* ordered Sc₀.₅In₀.₅N in P3m1, (0001) in-plane biaxial strain of -3%: r2SCAN (remark: without LO-TO splitting) highest Γ-point phonon frequency 601 cm⁻¹
* GeBiSbTe₄ in I4̄m2: LDA (remark: without LO-TO splitting) highest Γ-point phonon frequency 115 cm⁻¹
* PtNiAl₃ in P3m1: PBE (remark: without LO-TO splitting) highest Γ-point phonon frequency 372 cm⁻¹
* WMoS2Se2 in Pm, -1.5% biaxial strain in the (001) plane: SevenNet-l3i5+D3(BJ) (machine-learned potential) (remark: without LO-TO splitting) highest Γ-point phonon frequency 416 cm⁻¹
* MgHfO₃ in R3c: PBE (remark: without LO-TO splitting) highest Γ-point phonon frequency 743 cm⁻¹
* AuAg₂Sn in P3m1: PET-OMat-S (machine-learned potential) (remark: without LO-TO splitting) highest Γ-point phonon frequency 148 cm⁻¹
* LiCuB₂Si₂ in P3̄m1: PBE (remark: without LO-TO splitting) highest Γ-point phonon frequency 809 cm⁻¹
* tetragonal SrTiO3 in I4/mcm, +1.5% biaxial strain in the (001) plane: rigid-ion Morse (force field) (remark: doubtful: this method may have relaxed the cell to another structure than the given one; without LO-TO splitting) highest Γ-point phonon frequency 695 cm⁻¹; vs lab value: unstrained SrTiO3 (cubic perovskite, Pm-3m): highest zone-centre phonon = 544 cm⁻¹ (single crystal, 300 K, infrared ellipsometry)
* SrSiP in R3: PET-OMAD-S (machine-learned potential) (remark: without LO-TO splitting) highest Γ-point phonon frequency 401 cm⁻¹
* Li₂TaNbO₆ in C2: SevenNet-0 (machine-learned potential) (remark: without LO-TO splitting) highest Γ-point phonon frequency 732 cm⁻¹
* HfB₂ in P6/mmm, using the NbB₂ cell parameters: PET-OMat-S (machine-learned potential) (remark: without LO-TO splitting) highest Γ-point phonon frequency 818 cm⁻¹
* Na2Pt in P63/mmc, +0.5% biaxial strain in the (10-10) plane: LDA (remark: without LO-TO splitting) highest Γ-point phonon frequency 244 cm⁻¹